Computed values

Task: estimate the DFT-PBE result for GeSi5C6 (space group #156) (+3% axial strain in the [11-20] direction).
Answer: hole mass (harmonic mean over directions) 0.588 m_e

Task: estimate the DFT-PBE result for InP (indium phosphide) (space group #166).
Answer: density 4.533 g/cm³, mean distance to the nearest neighbour 2.415 Å, lattice constant a 4.201 Å, lattice constant c 20.96 Å and mean distance from the In site to its 4 nearest neighbours 2.667 Å
As measured, InP (cubic, F-43m) has a density of 4.81 g/cm³ (300 K).

Task: estimate the DFT-PBEsol result for AlYIn2O6 (space group #156) (pressurized to 9 GPa) (remark: doubtful).
Answer: hole mass (harmonic mean over directions) 7.484 m_e

Task: estimate the HSE03 result for GaAl2N3 (space group #8) (ordering with Cm symmetry, 39% of pairs unlike).
Answer: calculated smallest direct gap 4.178 eV
In the lab, GaAl2N3 (alloy, P63mc) shows a band gap of 4.87 eV (film, optical transmittance and reflectance).

Task: estimate the DFT-r2SCAN result for TiMoCu (space group #216) (in the unit cell of TiMoAl).
Answer: mean distance to the nearest neighbour 2.637 Å and mean distance from the Cu site to its 4 nearest neighbours 2.637 Å

Task: estimate the DFT-PBEsol result for LiTaNCl (space group #187).
Answer: density of states within about 0.2 eV of the Fermi level 0.525 states/eV per atom

Task: estimate the LDA (VWN) result for HfNi2Si2 (space group #139) (+2% (001) biaxial strain).
Answer: density of states within about 0.2 eV of the Fermi level 0.480 states/eV per atom

Q: What does DFT (LDA) give for YSc2InN4 (space group #10) (+3.6% (001) biaxial strain)?
A: The calculated smallest direct gap is 0.620 eV.

Q: What does DFT-PBEsol give for a sheet of ZrSe2 (on the lattice of SnSe2)?
A: The mean distance to the nearest neighbour is 2.687 Å, the height between the outermost atoms is 3.098 Å and the mean distance from the Zr site to its 6 nearest neighbours is 2.687 Å.

Q: What does SevenNet-l3i5 (machine-learned potential) give for MgRh2Sn (space group #225)?
A: The formation energy is -0.7 eV per atom.

Task: estimate the EAM (force field) result for TiTaW2Mo4 (space group #166).
Answer: volume 16 Å³ per atom

Q: What does PBE+D3(BJ) give for NbW2MoS8 (space group #156) (+0.8% (0001) biaxial strain)?
A: The lattice constant a is 3.213 Å, the lattice constant c is 23.98 Å, the density is 6.298 g/cm³, the mean distance to the nearest neighbour is 2.424 Å, the shortest distance from S to its first shell of neighbours is 2.412 Å and the longest distance from S to its first shell of neighbours is 2.446 Å.

Q: What does DFT-PBE give for CsCl-type NbRu (remark: without LO-TO splitting)?
A: The highest zone-center phonon is 123 cm⁻¹.

Q: What does PET-MAD-S 1.6 (machine-learned potential) give for SnSi6C3 (space group #8) (pressurized to 3 GPa)?
A: The volume is 14 Å³ per atom.

Q: What does SCAN give for RbNaSe (space group #216)?
A: The electron effective mass is 0.30 electron masses.

Task: estimate the SevenNet-0 (machine-learned potential) result for In2Ga2P3Sb (space group Pm).
Answer: formation energy -0.2 eV per atom